Computed values

## monoclinic ordered Ga$_{0.75}$In$_{0.25}$N (010) (#8), film thickness 8.3 Å
HSE06@PBE results
computed lowest direct bandgap: 2.102 eV
observed: Ga0.75In0.25N (alloy, wurtzite, P63mc): band gap = 2.71 eV (film, spectroscopic ellipsometry)

## cubic Hf$_{3}$N$_{4}$ (#220), substitutional carbon on the nitrogen site (C$_{N}$), 1/16 substitution
DFT (PBEsol) results
substitutional energy: 3.54 eV

## hexagonal Ca1 Hg1 O1 S1 (#186), substitutional fluorine on the oxygen site (F$_{O}$), +1.6% biaxial strain in the (0001) plane (indexed on the ordered cell), 25% F doping
DFT (PBEsol) results
computed ε(lowest unoccupied) − ε(highest occupied): 0.000 eV

## tetragonal ordered Hf$_{0.25}$Zr$_{0.75}$O$_{2}$ (#121)
DFT (PBEsol) results
density: 7.263 g/cc
average nearest-neighbour interatomic distance: 2.069 Å
unit-cell edge length a: 5.063 Å
cell parameter along the c axis: 10.35 Å
average distance d$_{avg}$ from Zr to the 4 nearest atoms: 2.073 Å
average distance d$_{avg}$ from Hf to the 4 nearest atoms: 2.064 Å

## ordered AlSe$_{0.5}$S$_{0.5}$, neutral vacant sulfur site (Va$_{S}$) in a sheet, 36-atom supercell
DFT (PBE) results
E$_{vac}$ − E$_{CBM}$: 4.31 eV

## cubic In4 N3 P1 (#215), neutral phosphorus self-interstitial (P$_{i}$), 32-atom supercell
vdW-DF-cx results
computed ε(lowest unoccupied) − ε(highest occupied): 0.000 eV

## cubic SrTiO$_{3}$, substitutional gallium on the titanium site (Ga$_{Ti}$), 1/8 substitution
r2SCAN meta-GGA results
remark: doubtful
M$_{tot}$ per cell: 0.327 μ_B
max. atomic spin moment m$_{s}$: 0.029 μ_B

## rhombohedral ordered Cd$_{0.5}$Zn$_{0.5}$S (11-20) (#160), film thickness 3.9 Å
DFT (PBE) results
VBM depth below vacuum: 6.04 eV

## orthorhombic ordered Ge$_{0.5}$Si$_{0.5}$O$_{2}$ (100) (#31), film thickness 7.0 Å
HSE06@PBE results
E$_{vac}$ − E$_{CBM}$: 5.50 eV

## Na3In2CoO6 (C2/m)
DFT (PBEsol) results
remark: doubtful
conduction-band effective mass: 4.03 mₑ

## ordered CrBr$_{0.5}$Cl$_{2.5}$, sheet
PBE+rVV10L+U results
net magnetic moment μ: 0.75 μB/atom

## orthorhombic Co1 Mn1 Ni1 Pt1 (#74)
DFT (PBE) results
net magnetic moment μ: 1.34 μB/atom

## tetragonal ordered Sc$_{0.5}$In$_{0.5}$N (#115)
DFT (PBE) results
computed bandgap: 1.20 eV

## MgPt2Al (P21)
PET-OMat-S (machine-learned potential) results
heat of formation: -0.89 eV/atom

## orthorhombic Hf2 O8 Si1 Sn1 (#44), neutral vacant oxygen site (Va$_{O}$) (site 4 of 4), 24-atom cell, chemical potentials of the pure elements
DFT (PBE) results
remark: doubtful: it includes the strain energy of another functional's geometry
formation enthalpy: 3.85 eV

## monoclinic Al2 Se3 (#9), neutral vacant aluminum site (Va$_{Al}$) (site 2 of 2), 30-atom supercell
DFT (PBEsol) results
M$_{tot}$ per cell: 1 μ_B
max. atomic spin moment m$_{s}$: 0.155 μ_B